According to r2SCAN, the (010) facet of LiCaGaN2 (space group P21/c, No. 14) (thickness t = 10.3 Å) has a computed band gap of 2.13 eV.

According to HSE06, Ti_Zr in reidite (ZrSiO4) (1 of 4 replaced) has a computed widest gap near the Fermi level of 4.069 eV and a computed gap between filled and empty levels of 4.069 eV. In experiments on undoped ZrSiO4 (I41/amd), the band gap is 7.1 eV (estimate from synchrotron-excited luminescence spectra).

At the MS-B86bl level, a (10-10) slab of Sr6Pt2Pd (approximately 13 Å thick, indexed in the unit cell of the ordered structure) (remark: doubtful) shows a density of states within about 0.2 eV of the Fermi level of 0.430 states/eV per atom.

At the PBEsol level, NaLi2BiO4 (space group Fmmm) (remark: doubtful: it relaxed to a cell whose proportions differ from the given one's by over 8%) shows a volume of 10.8 Å³ per atom.

According to LDA, the (001) facet of TiZnBi (space group I4/mmm, No. 139) (thickness t = 13.7 Å) has a work function of 4.26 eV.

At the PBEsol level, Pd2AgSn4 (space group R-3m, No. 166) shows a density of states within about 0.4 eV of the Fermi level of 0.379 states/eV per atom.

At the N12 level, the (110) facet of VNbO4 (space group C2/m, No. 12) (thickness t = 7.3 Å) shows a net moment of 0.33 μB per atom.

At the PBEsol level, Al substituting for Fe (next to 8 Fe) in Fe3Ir (space group Fm-3m) (1 in 24) shows a density of states within about 0.4 eV of the Fermi level of 0.873 states/eV per atom, a spin polarisation near the Fermi level of -5.71 %, a net spin moment of the cell of 66.12 μB and a largest spin moment on one atom of 2.703 μB.

According to r2SCAN, a neutral Ne interstitial in LiBaAlF6 (space group P312) (27-atom cell) has a largest shift of a host atom of 0.059 Å.

At the HSE06 level, Sn_Au in AuPO4 (space group C2/c, No. 15) (1 of 6 replaced) shows a lattice constant a of 7.751 Å, a lattice constant b of 6.010 Å, a lattice constant c of 7.651 Å and a change in volume per atom of 0.127 %.

At the SevenNet-l3i5 (machine-learned potential) level, Se_S in 2H-NbS2 (1 of 16 replaced) (remark: doubtful: it includes the strain energy of another functional's geometry) shows a substitution energy of 0.35 eV.

At the PBEsol level, a neutral Sn-on-Te antisite (site 1 of 4) in Pb2SnSeTe2 (space group P1) (24-atom cell) shows a mean outward shift of the defect site's first shell of neighbours of -0.098 Å and a largest shift of a host atom of 0.203 Å.

According to HSE06, Co_Cr in InCrO2 (space group R-3m, No. 166) (1 of 7 replaced) has a largest spin moment on one atom of 2.894 μB.

At the r2SCAN level, the (110) facet of Cs2AgRhF6 (space group Fm-3m, No. 225) (thickness t = 12.4 Å) shows an ionization potential of 5.38 eV.

At the MACE-MPA-0 (machine-learned potential) level, Ba3HfZrO7 (space group Cmcm) shows a bulk modulus of 123 GPa.

According to PBEsol, the (010) facet of InAu2SnBi (space group C2/m, No. 12) (thickness t = 4.4 Å) has a mean distance to the nearest neighbour of 2.748 Å, a distance between the film's outermost nuclei of 5.695 Å and a shortest distance between two atoms of 2.716 Å.

According to PBEsol+D3(BJ), the (010) facet of Ag2GeS2Te (space group Imm2, No. 44) (thickness t = 5.9 Å) (remark: doubtful: it includes the strain energy of another functional's geometry) has a surface energy of 0.55 J/m².

According to r²SCAN-L, O_N (site 2 of 3) in Nb4VN5 (space group P-6m2, No. 187) (1 of 20 replaced) has a density of states within about 0.4 eV of the Fermi level of 0.113 states/eV per atom.

According to r2SCAN, Se_O (site 2 of 4) in Bi2Al4O9 (space group Pbam, No. 55) (1 of 18 replaced) has a lattice constant a of 7.634 Å, a lattice constant b of 8.483 Å, a lattice constant c of 5.847 Å, a mean distance from the doped site to its 2 nearest neighbours of 2.462 Å and a change in volume per atom of 5.694 %.

According to HSE06, Ga4PAs3 (space group P-4m2) has a computed widest gap near the Fermi level of 1.614 eV and a computed gap between filled and empty levels of 1.614 eV. In experiments on Ga4PAs3 (alloy, F-43m), the band gap is 1.72 eV (film, photoluminescence).

At the rVV10 level, Sb_Mo (site 3 of 3) in TiMo3S5Se3 (space group Cm, No. 8) (1 of 6 replaced) shows a substitution energy of 3.58 eV.

According to SevenNet-l3i5 (machine-learned potential), a neutral Ce vacancy in CeRuSiH (space group P4/nmm) (32-atom cell, from the pure elements) has a defect formation energy of 2.82 eV.

According to HISS, the (11-20) facet of Cs2K2HgSb2 (space group R-3m, No. 166) (thickness t = 15.2 Å) has a computed band gap of 1.15 eV.

According to LDA, the (101) facet of BaAl2Ge2 (space group I4/mmm, No. 139) (thickness t = 12.1 Å) has a work function of 4.10 eV.

According to PBEsol, Re_Sc in rock-salt ScN (1 of 16 replaced) has a density of states within about 0.4 eV of the Fermi level of 0.166 states/eV per atom, a spin polarisation near the Fermi level of -0.19 %, a net spin moment of the cell of 1.964 μB and a largest spin moment on one atom of 0.850 μB.

According to r2SCAN, a neutral As interstitial in In3GaAs4 (space group Pm) (32-atom cell, from the pure elements) has a defect formation energy of 2.23 eV.

At the SCAN+rVV10 level, Mg_Sn× in Mg5Sn2 (space group C2/c, No. 15) (supercell of 28 atoms) shows a density of states within about 0.4 eV of the Fermi level of 0.347 states/eV per atom.

At the r2SCAN level, the (010) facet of BaAgBiSe3 (space group P21/m, No. 11) (thickness t = 8.5 Å) shows an ionization potential of 4.98 eV.

According to r2SCAN, YbRu2P2 (space group I4/mmm, No. 139) (remark: doubtful) has a density of states within about 0.4 eV of the Fermi level of 1.693 states/eV per atom.

At the r²SCAN+rVV10 level, the (0001) facet of Fe4Co3 (space group R-3m, No. 166) (thickness t = 5.7 Å) shows a net moment of 2.43 μB per atom.

At the HSEsol level, PdAl (space group P213) shows a density of states within about 0.4 eV of the Fermi level of 0.231 states/eV per atom.

At the r²SCAN+rVV10 level, ScFeGe (space group P4/nmm, No. 129) shows a density of states within about 0.4 eV of the Fermi level of 0.561 states/eV per atom, a spin polarisation near the Fermi level of -37.71 % and a largest spin moment on one atom of 2.903 μB. When ScFeGe (hexagonal Fe2P-type, P-62m) is measured, the ordered moment is 0.53 μB (single crystal, for Fe, 4 K, single-crystal neutron diffraction).